We ran r²SCAN on a (010) slab of platinum nickel silicide PtNiSi2 [Pmc21, orthorhombic] (11.7-Å-thick slab) and found that its vacuum work function is 4.71 eV.

We ran GGA-PBEsol on the (110) surface of RuCoAl2 [Fm-3m] (8.2 Å film) and found that its vacuum work function is 4.83 eV.

We ran GGA-PBE on a (100) slab of yttrium nickel borocarbide (YNi2B2C) [I4/mmm, tetragonal] (3.5-Å-thick slab) and found that its vacuum work function is 4.30 eV.

When a (010) slab of Nb-Mo compound NbMo [Cmmm, orthorhombic] (9.1-Å-thick slab) is calculated with GGA-PBEsol, the vacuum work function is 4.56 eV.

We ran r²SCAN on the (110) surface of Ru2PtNi [P4mm] (3.8 Å film) and found that its vacuum work function is 5.16 eV.

When a rhombohedral nickel subsulfide(10-11) slab (4.1-Å-thick slab) is calculated with GGA-PBE, the vacuum work function is 4.66 eV.

We ran rev-vdW-DF2 on a sheet of NbSe2 [P63/mmc] (3 layers) and found that its vacuum work function is 5.15 eV.

When a (10-10) slab of magnesium scandium platinum silicide MgScPtSi [P63mc, hexagonal] (7.5-Å-thick slab) is calculated with DFT-LDA, the vacuum work function is 2.94 eV.

When a rock-salt tantalum carbide(001) slab [Fm-3m, cubic] (11.2-Å-thick slab) is calculated with GGA-PBEsol, the vacuum work function is 3.95 eV. As measured, it has a work function of 4.3 eV ((001) face, experiment quoted from Aizawa).

When a (100) slab of Fe-Co-Ni compound Fe3Co2Ni [Cmmm, orthorhombic] (5.7-Å-thick slab) is calculated with GGA-PBE, the vacuum work function is 4.48 eV.

We ran GGA-PBEsol on a (001) slab of niobium telluride Nb5Te4 [I4/m, tetragonal] (7.3-Å-thick slab) and found that its vacuum work function is 4.19 eV.

We ran r²SCAN+rVV10 on the (110) surface of TiNiCuZn [P4mm] (6.5 Å film) and found that its vacuum work function is 4.44 eV.

When the (100) surface of Cu2Sb-type MnAlGe [P4/nmm] (7.7 Å film) is calculated with GGA-PBEsol, the vacuum work function is 4.64 eV.

When a (010) slab of Ru-Co-Ni-Al compound Ru4CoNiAl6 [Cmmm, orthorhombic] (12.4-Å-thick slab) is calculated with r²SCAN (remark: doubtful), the vacuum work function is 4.81 eV.

When a Pb_Sb center (site 1 of 2) in a sheet of Bi2Sb2S3Te3 (substituted fraction x = 1/4) is calculated with PW91 (remark: doubtful), the vacuum work function is 5.59 eV.

We ran GGA-PBE on the (11-20) surface of TiNiSi4 [R-3m] (7.3 Å film) and found that its vacuum work function is 4.53 eV.